CsK2Mn3(P2O7)2Cl (P2/c): calculated and measured properties

### Volume
| source | value | notes |
|---|---|---|
| r2SCAN+U | 15.31 Å³/atom | calculated |
| lab | 15.28 Å³/atom | 293 K, diffraction |